{"compound": "trigonal ordered Ga0.5Al0.5Bi", "space_group": "No. 156", "system": "uniaxially strained by -3% along [0001]", "method": "DFT-PBE", "D(E) averaged from about 0.2 eV below to about 0.2 eV above EF [states/eV per atom]": 0.053, "total energy per atom referenced to zero strain [meV/atom]": 7.069, "uniaxial stress (tension positive) [GPa]": -2.250}
{"compound": "orthorhombic GeTaCSn", "space_group": "No. 25", "method": "DFT (LDA)", "D(E) averaged from about 0.2 eV below to about 0.2 eV above EF [states/eV per atom]": 0.550, "Fermi velocity averaged over the Fermi surface [10⁵ m/s]": 4.196}
{"compound": "monoclinic ordered Ga0.75Al0.25N", "space_group": "No. 8", "system": "biaxially strained by +2% in the (001) plane", "method": "GFN1-xTB (tight binding)", "total energy per atom referenced to zero strain [meV/atom]": 5.352, "average in-plane stress (σxx + σyy)/2 (tensile > 0) [GPa]": 3.284}
{"compound": "Ge3Si11", "space_group": "Imm2", "system": "+3% uniaxial strain along [100], other dimensions held", "method": "DFT-PBEsol", "mean nearest-neighbor separation [angstrom]": 2.383, "shortest center-to-vertex distance in the Si coordination polyhedron [angstrom]": 2.369, "maximum first-shell Si–neighbour separation r_max [angstrom]": 2.427}
{"compound": "cubic tin monoxide (SnO)", "space_group": "No. 225", "method": "WC", "remark": "doubtful: it includes the strain energy of another functional's geometry", "relative total energy (P4/nmm phase taken as zero) [meV/atom]": 446.8}
{"compound": "CdTeMoO6", "system": "sheet, +3% uniaxial strain in its plane, at right angles to a shortest lattice vector, other dimensions held", "method": "PBE0@PBE", "electron affinity (EA) [eV]": 3.9}
{"compound": "Pb2GaSbO6", "space_group": "P4/mmm", "method": "HSE06@PBE", "calculated min. direct gap [eV]": 1.923}
{"compound": "monoclinic Zr3Ge3N8", "space_group": "No. 5", "method": "DFT-r2SCAN", "calculated bandgap energy [eV]": 2.0}
{"compound": "HfZrCN", "space_group": "Pmm2", "method": "DFT-PBE", "a [angstrom]": 3.244, "lattice parameter b [angstrom]": 5.447, "cell length c [angstrom]": 5.605, "ρ [g/cc]": 9.917, "mean nearest-neighbor separation [angstrom]": 2.304}
{"compound": "rhombohedral ordered GaP0.5As0.5", "space_group": "No. 160", "system": "lattice parameters set to In2PAs values", "method": "PET-OMAD-S (machine-learned potential)", "minimum optical phonon frequency ω_min at the Γ point (imaginary modes negative) [cm-1]": 77.55}
{"compound": "CuAu-ordered AlGaAs2", "space_group": "P-4m2", "system": "-3% biaxial strain in the (110) plane", "method": "DFT-PBE", "remark": "doubtful", "static dielectric constant ε0": 14}
{"compound": "monoclinic GeSi2O6", "space_group": "No. 5", "system": "biaxially strained by -3% in the (001) plane", "method": "rigid-ion Morse (force field)", "atomic volume [Å3/atom]": 13}
{"compound": "trigonal B4N3P", "space_group": "No. 156", "method": "DFT-PBEsol", "formation energy from the elements [eV atom⁻¹]": -0.7}
{"compound": "FeCoC2", "space_group": "Pmc21", "system": "on the lattice of FeCoB2", "method": "vdW-DF-cx", "magnetic moment [μB/atom]": 0.1}
{"compound": "trigonal Al6N3P2As", "space_group": "No. 156", "method": "DFT-HSE06", "calculated bandgap energy [eV]": 0.0}
{"compound": "Cs2LiInCl6", "space_group": "Fm-3m", "system": "at 1.5 GPa", "method": "PET-MAD-S 1.6+D3(BJ) (machine-learned potential)", "atomic volume [Å3/atom]": 26, "experiment": "Cs2LiInCl6 (R-3m) at ambient pressure: volume = 28.02 Å³/atom (diffraction)"}
{"compound": "orthorhombic Ni2AuIn3", "space_group": "No. 66", "method": "DFT-PBEsol", "atomic volume [Å3/atom]": 19}
{"compound": "hexagonal AlB2N3", "space_group": "No. 187", "method": "SevenNet-0 (machine-learned potential)", "remark": "doubtful: it includes the strain energy of another functional's geometry", "formation energy from the elements [eV atom⁻¹]": -0.6}
{"compound": "wurtzite AlAs", "space_group": "P63mc", "system": "-0.75% uniaxial strain along [1-100]", "method": "GW (G0W0 from PBEsol)", "calculated min. direct gap [eV]": 2.608, "experiment": "unstrained AlAs (zincblende, F-43m): smallest direct gap = 3.03 eV (300 K, excitonic gap, photoluminescence)"}
{"compound": "zinc-blende Si0.5Ge0.5", "system": "+1.5% biaxial (001) strain at constant perpendicular cell length", "method": "DFT-PBEsol", "remark": "without LO-TO splitting", "top zone-centre optical mode [cm-1]": 394, "experiment": "Si0.5Ge0.5 (diamond-type random alloy, Fd-3m): highest zone-centre phonon = 490 cm⁻¹ (film, 300 K, Raman scattering)"}
{"compound": "hexagonal Sc2GaAlO6", "space_group": "No. 187", "method": "DFT (LDA)", "ΘD (elastic) [K]": 714.9}
{"compound": "trigonal Ge5C3", "space_group": "No. 156", "system": "12 GPa", "method": "DFT-r2SCAN", "atomic volume [Å3/atom]": 13}
{"compound": "KScSn2O6", "space_group": "P4/mmm", "method": "DFT-r2SCAN", "remark": "doubtful", "electron effective mass m* [m0]": 0.38}
{"compound": "monoclinic chromium thiophosphate (CrPS4)", "space_group": "No. 12", "system": "FM", "method": "optB88-vdW", "atomic volume [Å3/atom]": 20, "experiment": "CrPS4 (C2): volume = 20.16 Å³/atom (diffraction)"}